Task: estimate the r2SCAN meta-GGA result for SrTh31 (Pm-3m).
Answer: formation enthalpy 0.04 eV atom⁻¹

Task: estimate the r2SCAN0 result for Ba15CrHf16O48 (I4mm).
Answer: formation enthalpy -3.65 eV atom⁻¹

Q: What does r2SCAN meta-GGA give for TaPd6In (P4/mmm)?
A: The formation enthalpy is -0.54 eV atom⁻¹.

Q: What does r2SCAN meta-GGA give for CaAcAl (P63/mmc)?
A: The formation enthalpy is -0.25 eV atom⁻¹.

Task: estimate the r2SCAN meta-GGA result for CaV2O6 (calcium metavanadate) (C2/m).
Answer: formation enthalpy -2.82 eV atom⁻¹
Measurements on it find a formation enthalpy of -2329.3 kJ/mol (single crystal, 298 K).

Q: What does r2SCAN meta-GGA give for Sr2AlCrAsO3 (P4/nmm)?
A: The formation enthalpy is -2.43 eV atom⁻¹.

Q: What does r2SCAN+rVV10 give for Y5Sb3 (P63/mcm)?
A: The formation enthalpy is -1.12 eV atom⁻¹.
In experiments on Y5Sb3 (P63/mcm), the formation enthalpy is -1.151 eV/atom (powder, high-temperature direct synthesis calorimetry).

Q: What does r2SCAN meta-GGA give for YTa(PO4)2(SO4) (Cc)?
A: The formation enthalpy is -2.59 eV atom⁻¹.

Task: estimate the r2SCAN meta-GGA result for Sr3Zn2Sb4 (C2/m).
Answer: formation enthalpy -0.86 eV atom⁻¹

Task: estimate the r2SCAN meta-GGA result for Pt2Cu (Pnma).
Answer: formation enthalpy -0.13 eV atom⁻¹

Q: What does r2SCAN meta-GGA give for Co2MnGa (P4/mmm)?
A: The formation enthalpy is -0.18 eV atom⁻¹.
Experimentally, Co2MnGa (Fm-3m) has a formation enthalpy of -120 kJ/mol (powder, 298 K, high-temperature direct synthesis calorimetry).

Q: What does r2SCAN+U give for Mg11Mn2O13 (Immm)?
A: The formation enthalpy is -2.87 eV atom⁻¹.

Q: What does DFT (PBEsol) give for TiV (P21/m)?
A: The formation enthalpy is 0.10 eV atom⁻¹.

Q: What does r2SCAN meta-GGA give for B2 YCu?
A: The formation enthalpy is -0.22 eV atom⁻¹.
Experimentally, YCu (Pm-3m) has a formation enthalpy of -39 kJ/mol.

Task: estimate the r2SCAN+rVV10 result for ScZr3 (P63/mmc) (ISPIN = 1).
Answer: formation enthalpy -0.01 eV atom⁻¹

Task: estimate the r2SCAN meta-GGA result for Co3Ga2 (P4/mmm).
Answer: formation enthalpy -0.13 eV atom⁻¹

Task: estimate the r2SCAN+rVV10 result for Sr3Ga2O6 (P1).
Answer: formation enthalpy -2.68 eV atom⁻¹

Q: What does HSE06 hybrid DFT give for CaGa2Se4 (calcium selenogallate) (Fddd)?
A: The formation enthalpy is -1.15 eV atom⁻¹.

Q: What does r2SCAN+D4 give for NdOSe (Cmce)?
A: The formation enthalpy is -2.77 eV atom⁻¹.

Task: estimate the MS2 result for CsCl-type YZn.
Answer: formation enthalpy -0.35 eV atom⁻¹
Measurements on it find a formation enthalpy of -89.7 kJ/mol (give or take 0.023, extrapolated from higher temperatures, at 298 K, from the vapour pressure of zinc).

Q: What does r2SCAN meta-GGA give for indium(II) telluride-I?
A: The formation enthalpy is -0.39 eV atom⁻¹.
Experiment gives it a formation enthalpy of -71.2 kJ/mol (298.15 K, direct synthesis in a calorimetric bomb).

Q: What does DFT (PBEsol) give for YZr2Sn (Cmcm)?
A: The formation enthalpy is -0.52 eV atom⁻¹.

Task: estimate the r2SCAN meta-GGA result for Cu3Au2 (P4/m).
Answer: formation enthalpy -0.04 eV atom⁻¹

Task: estimate the HSEsol result for CuZn2GaTe4 (I-42m).
Answer: formation enthalpy -0.49 eV atom⁻¹

Q: What does r2SCAN meta-GGA give for CaNiGe (P4/nmm)?
A: The formation enthalpy is -0.57 eV atom⁻¹.

Q: What does revTPSS give for V5Se8 (C2/m)?
A: The formation enthalpy is -0.79 eV atom⁻¹.

Task: estimate the r2SCAN+U result for Ti7V16WO32 (I-42m).
Answer: formation enthalpy -2.59 eV atom⁻¹

Q: What does r2SCAN meta-GGA give for MnPt5As (P4/mmm)?
A: The formation enthalpy is -0.43 eV atom⁻¹.

Q: What does r2SCAN meta-GGA give for Co47PdGa16 (Fmm2)?
A: The formation enthalpy is -0.02 eV atom⁻¹.

Task: estimate the r2SCAN meta-GGA result for Hf15NbO32 (P1).
Answer: formation enthalpy -3.73 eV atom⁻¹

Task: estimate the r2SCAN meta-GGA result for HfFeAl (Amm2).
Answer: formation enthalpy -0.40 eV atom⁻¹

Q: What does r2SCAN meta-GGA give for Zn2SnSe4 (I-4)?
A: The formation enthalpy is -0.65 eV atom⁻¹.